Computed values

When AlNi₂V in P4/mmm ((001)-plane biaxial strain: +2%, cell clamped out of plane) is calculated with r²SCAN+rVV10, the density of states within about 0.2 eV of the Fermi energy is 0.931 states/eV per atom, the average Fermi velocity is 3.223 10⁵ m/s, the energy difference ΔE with respect to the unstrained lattice is 11.52 meV/atom and the half-trace of the in-plane stress tensor (compression negative) is 7.685 GPa.
When Ge₂Nb₂Si₄W in C2/m is calculated with LAK, the density of states within about 0.2 eV of the Fermi energy is 0.249 states/eV per atom.
When Al₅IrTa₂ in C2/m (+3.6% [010] uniaxial strain) is calculated with LDA, the density of states within about 0.2 eV of the Fermi energy is 0.559 states/eV per atom.
When CrRaS₂ in P4/nmm (ferromagnetically ordered) is calculated with LDA (remark: doubtful: it includes the strain energy of another functional's geometry), the formation energy is -1.2 eV atom⁻¹.
When Al₄NiRu₂Ti in P4mm is calculated with HSEsol, the volume per atom is 13 Å3/atom.
When AlW₃ in P4/mmm is calculated with HSE06, the density of states within about 0.2 eV of the Fermi energy is 0.473 states/eV per atom.
When C₂HfMo₃N₂ in C2/m is calculated with r²SCAN, the density of states within about 0.2 eV of the Fermi energy is 0.218 states/eV per atom.
When SnTe₂ in P6₃/mmc is calculated with LDA (remark: doubtful), the density of states within about 0.2 eV of the Fermi energy is 0.462 states/eV per atom.
We ran GGA-PBEsol on GeMg₂Se₄ in Fd-3m ((001) biaxial strain, ε = +0.75%) and found that its volume per atom is 23 Å3/atom.
When rutile O₂W is calculated with SCAN, the density of states within about 0.2 eV of the Fermi energy is 0.279 states/eV per atom.
When Ni₂Si in Pnma (+1% [010] uniaxial strain) is calculated with r²SCAN+rVV10, the density of states within about 0.4 eV of the Fermi energy is 0.399 states/eV per atom, the energy difference ΔE with respect to the unstrained lattice is 0.885 meV/atom and the uniaxial stress σ (positive in tension) is 2.556 GPa.
We ran TM on Al₃In₂N₄P in I-4m2 (in the unit cell of Ga₂Al₃N₄P) and found that its density of states within about 0.2 eV of the Fermi energy is 0.048 states/eV per atom.
When MoO₉TiW in P4mm is calculated with LDA, the density of states within about 0.4 eV of the Fermi energy is 0.520 states/eV per atom and the largest on-site spin moment is 0.002 μ_B.
We ran r²SCAN+rVV10 on AlO₃V in P6₃/mmc (remark: doubtful: it includes the strain energy of another functional's geometry) and found that its formation energy is -3.0 eV atom⁻¹.
When Cl₂ILi in P6₃/mmc is calculated with HSE06, the a-axis lattice constant is 4.090 Å, the lattice parameter c is 15.21 Å, the D_calc is 3.086 g/cm³, the average distance from each atom to its closest neighbor is 2.582 Å, the distance from lithium to the closest atom in its first coordination shell is 2.673 Å and the maximum first-shell Li–neighbour separation r_max is 2.673 Å.
When NaScAg2Cl6 in R3 (at 6 GPa) is calculated with optPBE-vdW, the directional harmonic mean hole mass ⟨1/m_h*⟩⁻¹ is 3.422 m0.
We ran r²SCAN on S₃SrY₂ in Immm and found that its D_calc is 4.392 g/cm³, its average distance from each atom to its closest neighbor is 2.791 Å, its a-axis lattice constant is 3.989 Å, its b is 5.691 Å, its lattice parameter c is 12.05 Å and its smallest separation between any yttrium atom and another atom is 2.777 Å.
We ran GGA-PBEsol on Fe₂GaInNi₁₂ in I4/mmm and found that its formation energy is -0.1 eV atom⁻¹.
In the lab, GaN (P63mc) shows a volume of 11.52 Å³/atom (diffraction). We ran GFN1-xTB (tight binding) on rock-salt GaN in Fm-3m and found that its volume per atom is 11 Å3/atom.
When AuBi₂CuTe₆ in Cm (+0.8% [001] uniaxial strain) is calculated with GGA-PBEsol, the volume per atom is 33 Å3/atom.
Experimentally, Cl2Sn (Pnma) has a volume of 26.49 Å³/atom (diffraction). When cotunnite-type Cl₂Sn (Pnma symmetry before optimization) is calculated with rev-vdW-DF2, the volume per atom is 26 Å3/atom.
When MgCo2O4 in Fd-3m is calculated with HSE06, the theoretical band-gap energy is 4.1 eV.
When Co₂Pd₃RuSi₃ in Amm2 is calculated with GGA-PBEsol, the softest optical mode frequency at q = 0 (negative if unstable) is 83.94 cm⁻¹.
We ran GGA-PBEsol on Ni₂NpSi₂ in I4/mmm and found that its volume per atom is 14 Å3/atom.